First-principles data

According to PET-OMat-S (machine-learned potential), monoclinic Pb$_{2}$SnZnSe$_{4}$ in Pm, no. 6 (remark: without LO-TO splitting) has a top zone-centre optical mode of 190 1/cm.

At the WC level, rhombohedral BiAlCl$_{6}$ in R$\bar{3}$, no. 148 (remark: doubtful: it includes the strain energy of another functional's geometry) shows a ΔH$_{f}$ of -1.24 eV/atom.

According to rVV10, trigonal VZr$_{4}$S$_{6}$Se$_{4}$ in P3m1, no. 156 has a theoretical density of 4.396 g cm⁻³, a mean nearest-neighbour distance of 2.597 angstrom, a unit cell dimension a of 3.690 angstrom, a c-axis lattice parameter of 29.60 angstrom and an average of the 6 shortest interatomic distances from the Zr site of 2.628 angstrom.

At the DFT (PBEsol) level, tetragonal TiMoHfO$_{9}$ in P4mm, no. 99 shows a net magnetic moment μ of 0.33 μ_B/atom.

According to PET-OMat-S (machine-learned potential), monoclinic PtPdV$_{6}$Si$_{4}$ in Pm, no. 6 (uniaxial strain ε = -2% along [010]) has a ΔE vs. the undeformed cell of 1.986 meV atom⁻¹ and a uniaxial stress (tension positive) of -2.083 GPa.

At the rSCAN level, SrMg6Al2 in P4/mmm (+1.5% biaxial strain in the (001) plane, other dimensions held) shows a calculated band gap E$_{g}$ of 0.00 eV.

According to DFT (PBEsol), FeTaNbO6 in Cm (spins 120° spiral) has a mean nearest-neighbour distance of 1.875 angstrom.

At the hybrid DFT (HSE06) level, rhombohedral Sc$_{4}$PtNi$_{2}$Ga in R$\bar{3}$m, no. 166 shows a bulk modulus of 113 GPa.

According to hybrid DFT (HSE06), tetragonal Pt$_{4}$Pd$_{4}$Ga in I4/mmm, no. 139 has a D(E) averaged from about 0.2 eV below to about 0.2 eV above E$_{F}$ of 0.671 states/eV per atom.

According to HSE06+D3(BJ), orthorhombic CH$_{3}$SiNO in Pnma, no. 62 has a calculated band gap E$_{g}$ of 7.15 eV.

According to DFT (r2SCAN), Sc3PtAu2 in P4/mmm has a ΔH$_{f}$ of -1.02 eV/atom.

According to hybrid DFT (HSE06), tetragonal TiCr$_{5}$Ga$_{2}$ in P$\bar{4}$m2, no. 115 (+3% strain along [100], no Poisson relaxation) has a calculated band gap E$_{g}$ of 0.00 eV.

According to PET-MAD-S 1.6 (machine-learned potential), tetragonal CaAu$_{2}$Si$_{2}$ in I4/mmm, no. 139 has an atomic volume of 19.0 Å^3/atom. In the lab, it shows a volume of 18.70 Å³/atom (diffraction).

At the PBEsol+DMFT level, Ir12Co2Ni in I4/m shows a largest long-lived d-shell local moment in the paramagnetic state of 0.627 μ_B, a max. d-shell μ$_{inst}$ of 1.604 μ_B and a quasiparticle mass renormalization of 1.311.

According to r²SCAN+D3(BJ), monoclinic W$_{2}$ReSSe$_{5}$ in Cm, no. 8 has a D(E) averaged from about 0.2 eV below to about 0.2 eV above E$_{F}$ of 0.432 states/eV per atom.

At the PET-OMat-S (machine-learned potential) level, monoclinic Cr$_{3}$SnO$_{8}$ in P2, no. 3 shows a lowest q = 0 optical phonon frequency ν$_{opt}$ (minus sign if imaginary) of 159.4 1/cm.

According to hybrid DFT (HSE06), trigonal In$_{2}$PAs in P$\bar{3}$m1, no. 164 (P$\bar{3}$m1-type order, 25% pairs of dissimilar atoms) has a D(E) averaged from about 0.4 eV below to about 0.4 eV above E$_{F}$ of 0.257 states/eV per atom.

According to DFT (r2SCAN), hexagonal InHF$_{2}$ in P6$_{3}$/mmc, no. 194 has a ΔH$_{f}$ of -1.67 eV/atom.

At the DFT (PBEsol) level, tetragonal YCoC in P4$_{2}$/mmc, no. 131 shows a ΔH$_{f}$ of -0.36 eV/atom.

According to optB88-vdW, tetragonal FeCu$_{2}$Al$_{4}$ in I4/mmm, no. 139 has a D(E) averaged from about 0.2 eV below to about 0.2 eV above E$_{F}$ of 0.467 states/eV per atom.

According to OFR2, Cu3Sn in P63/mmc (+2.4% biaxial strain in the (11-20) plane) has a D(E) averaged from about 0.2 eV below to about 0.2 eV above E$_{F}$ of 0.284 states/eV per atom, a ΔE vs. the undeformed cell of 7.705 meV atom⁻¹ and an average in-plane stress (σ$_{xx}$ + σ$_{yy}$)/2 (tensile > 0) of 3.430 GPa.

At the DFT (r2SCAN) level, tetragonal Nb$_{2}$Au in I4/mcm, no. 140 shows a mean nearest-neighbour distance of 2.649 angstrom, a unit cell dimension a of 6.493 angstrom and an average of the 10 shortest interatomic distances from the Au site of 2.771 angstrom.

According to DFT (PBEsol), VC in P-6m2 has a second-order elastic constant C$_{12}$ of 174.4 GPa, a second-order elastic constant C$_{13}$ of 158.1 GPa, a second-order elastic constant C$_{33}$ of 706.1 GPa, a second-order elastic constant C$_{44}$ of 119.2 GPa, a largest single-site spin moment (m$_{max}$) of 0.420 μ_B and a Poisson's ratio from the Hill-averaged bulk and shear moduli of 0.278. Experiment gives VC (Fm-3m) a Poisson's ratio of 0.22 (298 K).

According to hybrid DFT (HSE06), monoclinic BaTi$_{2}$O$_{5}$ in C2/m, no. 12 has a calculated band gap E$_{g}$ of 3.32 eV. Experiment gives BaTi2O5 (C2) a band gap of 3.4 eV (single crystal, optical absorption edge).

At the PBEsol+DMFT level, orthorhombic VMnIrRh in Pmmm, no. 47 (under biaxial strain of +4.5% in the (001) plane, other dimensions fixed) shows a largest long-lived d-shell local moment in the paramagnetic state of 2.601 μ_B and a max. d-shell μ$_{inst}$ of 3.099 μ_B.

According to HSE06+D3, triclinic C$_{10}$H$_{12}$N$_{2}$O$_{8}$Se$_{2}$ in P$\bar{1}$, no. 2 (at the lattice parameters of C$_{10}$H$_{12}$N$_{2}$O$_{8}$S$_{2}$) has a calculated lowest direct bandgap of 5.242 eV.

At the r²SCAN+D3(BJ) level, C6H6IN in P21/m shows a theoretical density of 2.216 g cm⁻³, a mean nearest-neighbour distance of 1.215 angstrom, a unit cell dimension a of 6.161 angstrom, a lattice constant b of 6.531 angstrom, a c-axis lattice parameter of 8.167 angstrom and a β (conventional cell) of 92.62 degrees.

At the DFT (r2SCAN) level, monoclinic Mn$_{3}$Cu$_{5}$ in P2/m, no. 10 shows a D(E) averaged from about 0.4 eV below to about 0.4 eV above E$_{F}$ of 0.477 states/eV per atom and a largest single-site spin moment (m$_{max}$) of 3.999 μ_B.

According to hybrid DFT (HSE06), triclinic Ti$_{2}$Mo$_{8}$AlNi in P$\bar{1}$, no. 2 (P = 3 GPa) has a D(E) averaged from about 0.4 eV below to about 0.4 eV above E$_{F}$ of 0.671 states/eV per atom.

According to hybrid DFT (HSE06), monoclinic VAu in P2$_{1}$/m, no. 11 has a calculated band gap E$_{g}$ of 0.00 eV.

According to DFT (r2SCAN), tetragonal TaPd$_{7}$ in I4/mmm, no. 139 ((110) biaxial strain, ε = +3%) has a unit cell dimension a of 3.975 angstrom, a c-axis lattice parameter of 15.96 angstrom, a theoretical density of 12.21 g cm⁻³, a mean nearest-neighbour distance of 2.739 angstrom, a minimum first-shell coordination distance d$_{min}$ of Pd of 2.738 angstrom and a longest Pd–neighbour distance in the first coordination sphere of 2.908 angstrom.

According to DFT (PBEsol), rhombohedral BaSiF$_{6}$ in R$\bar{3}$, no. 148 (remark: doubtful) has a hole eff. mass (directional harmonic avg.) of 3.700 m_e.